Calculated properties

## t-lanthanum niobate, [001] axis strained uniaxially by +1.5%
r2SCAN+SOC results
volume: 14 Å³ per atom
experimental value: unstrained LaNbO4 (C2/c): volume = 13.85 Å³/atom (diffraction)